Computed values

With PBE, we obtain for Cd5S3Se2 (space group Cm) (-1.5% biaxial strain in the (001) plane) a lattice constant a of 13.94 Å, a lattice constant b of 4.202 Å, a lattice constant c of 10.49 Å, a density of 5.001 g/cm³, a mean distance to the nearest neighbour of 2.579 Å and a shortest distance from Cd to its first shell of neighbours of 2.553 Å.
With PBEsol, we obtain for SnSiC2 (space group P3m1) (-0.75% biaxial strain in the (0001) plane) a lattice constant a of 3.290 Å, a lattice constant c of 5.497 Å, a density of 5.505 g/cm³, a mean distance to the nearest neighbour of 1.947 Å, a shortest distance from Sn to its first shell of neighbours of 2.088 Å and a longest distance from Sn to its first shell of neighbours of 2.194 Å.
Calculations on the Rh-Al compound RhAl$_3$ (space group Pm$\bar{3}$m) (-1% axial strain in the [111] direction) with PBEsol yield a lattice constant a of 3.847 Å, a density of 5.361 g/cm³, a mean distance to the nearest neighbour of 2.708 Å, a shortest distance from Rh to its first shell of neighbours of 2.708 Å, a longest distance from Rh to its first shell of neighbours of 2.733 Å and a mean transverse strain of 0.328 %.
Calculations on Nb$_2$S$_3$Se (space group P3m1) (ordered P3m1 structure with 20% unlike-atom pairs) with PBE+D3(BJ) yield a lattice constant a of 3.332 Å, a lattice constant c of 12.08 Å, a density of 5.160 g/cm³ and a mean distance to the nearest neighbour of 2.486 Å.
With PBEsol, we obtain for Hg$_2$AsF (space group R$\bar{3}$m) (under 10 GPa) (remark: doubtful) a lattice constant a of 4.578 Å, a lattice constant c of 10.77 Å and a mean distance to the nearest neighbour of 2.670 Å.
Calculations on chalcopyrite lithium indium telluride (space group I$\bar{4}$2d) with PBE yield a lattice constant a of 6.520 Å, a lattice constant c of 12.77 Å, a density of 4.611 g/cm³, a mean distance to the nearest neighbour of 2.792 Å, a shortest distance from In to its first shell of neighbours of 2.829 Å and a longest distance from In to its first shell of neighbours of 2.829 Å. In experiments on it, a = 6.419, c = 12.486 Å (tetragonal) and the density is 4.87 g/cm³ (tetragonal).
Calculations on LaRhGe$_3$ (lanthanum rhodium germanide) (space group I4mm) ((001)-plane biaxial strain: +1%) with r2SCAN yield a lattice constant a of 4.481 Å, a lattice constant c of 9.989 Å, a density of 7.611 g/cm³, a mean distance to the nearest neighbour of 2.601 Å, a shortest distance from Ge to its first shell of neighbours of 2.409 Å and a longest distance from Ge to its first shell of neighbours of 2.739 Å. When unstrained LaRhGe3 (I4mm) is measured, a = 4.423 Å (single crystal, 300 K, single-crystal X-ray diffraction).
With PBEsol, we obtain for the Ta-Rh-Co compound TaRhCo$_2$ (space group P4/mmm) a lattice constant a of 3.704 Å, a lattice constant c of 3.645 Å, a density of 13.34 g/cm³, a mean distance to the nearest neighbour of 2.598 Å, a shortest distance from Ta to its first shell of neighbours of 2.598 Å and a longest distance from Ta to its first shell of neighbours of 2.619 Å.
With PBE+U, we obtain for Li$_2$Fe$_4$OF$_8$ (space group Cc) a lattice constant a of 9.390 Å, a lattice constant b of 5.247 Å, a lattice constant c of 14.45 Å and a β of the conventional cell of 91.90 °.
Calculations on ZrTiNbN$_3$ (zirconium titanium niobium nitride) (space group Imm2) (-0.75% axial strain in the [100] direction) with PBE yield a lattice constant a of 3.098 Å, a lattice constant b of 4.435 Å, a lattice constant c of 9.466 Å, a density of 6.997 g/cm³, a mean distance to the nearest neighbour of 2.174 Å and a shortest distance from Ti to its first shell of neighbours of 2.122 Å.
With PBEsol, we obtain for hafnium oxide (HfO$_2$) (space group P4$_2$/nmc) ((001)-plane biaxial strain: -1%) a lattice constant a of 3.517 Å, a lattice constant c of 5.154 Å, a density of 10.97 g/cm³, a mean distance to the nearest neighbour of 2.047 Å, a shortest distance from O to its first shell of neighbours of 2.047 Å and a longest distance from O to its first shell of neighbours of 2.047 Å. Measurements on unstrained HfO2 (tetragonal, P42/nmc) find a density of 10.01 g/cm³ (high-temperature phase).
Calculations on Ba$_2$RuVO$_6$ (barium ruthenium vanadium oxide) (space group P4/mmm) with PBE yield a lattice constant a of 4.039 Å, a lattice constant c of 7.887 Å, a density of 6.746 g/cm³, a mean distance to the nearest neighbour of 2.136 Å, a shortest distance from V to its first shell of neighbours of 1.876 Å and a longest distance from V to its first shell of neighbours of 2.019 Å.
Calculations on RuCoNiSi$_6$ (ruthenium cobalt nickel silicide) (space group Imm2) with PBEsol yield a lattice constant a of 3.787 Å, a lattice constant b of 5.529 Å, a lattice constant c of 11.48 Å, a density of 5.348 g/cm³ and a mean distance to the nearest neighbour of 2.318 Å.
With PBEsol, we obtain for wurtzite CdSe (space group P63mc) (+0.8% biaxial strain in the (11-20) plane) a lattice constant a of 4.325 Å, a lattice constant c of 7.087 Å, a density of 5.585 g/cm³, a mean distance to the nearest neighbour of 2.641 Å, a shortest distance from Cd to its first shell of neighbours of 2.641 Å and a longest distance from Cd to its first shell of neighbours of 2.650 Å. In the lab, unstrained CdSe (P63mc) shows a = 6.05 Å. In the lab, unstrained CdSe (hexagonal, class 6mm, P63mc) shows a density of 5.68 g/cm³.
Calculations on pyrochlore cadmium pyroantimonate with PBEsol yield a lattice constant a of 10.33 Å, a density of 7.001 g/cm³, a mean distance to the nearest neighbour of 2.051 Å, a shortest distance from Cd to its first shell of neighbours of 2.236 Å and a longest distance from Cd to its first shell of neighbours of 2.236 Å. Experimentally, it has a = 10.257 Å (powder, X-ray diffraction).
With r2SCAN, we obtain for Pb$_3$ZrTi$_2$O$_9$ (lead zirconium titanium oxide) (space group Cmmm) (under 4.5 GPa) a lattice constant a of 5.631 Å, a lattice constant b of 16.88 Å, a lattice constant c of 4.006 Å, a density of 8.310 g/cm³, a mean distance to the nearest neighbour of 2.086 Å and a shortest distance from Pb to its first shell of neighbours of 2.538 Å.